Calculated properties

When CdCr2O4 (Fd-3m) is measured, the electronic permittivity is 4.6 (cubic spinel, single crystal, infrared reflectivity fit). spinel CdCr2O4 (space group Fd-3m) was studied in PBEsol+U (remark: on the crystal relaxed again in that, with a U of 2.8 eV on Cr), where its high-frequency relative permittivity equals 5.53. Measurements on NaCl (Fm-3m) find an electronic permittivity of 2.25 (cubic). B1 NaCl was studied in BLYP, where its high-frequency relative permittivity equals 2.43.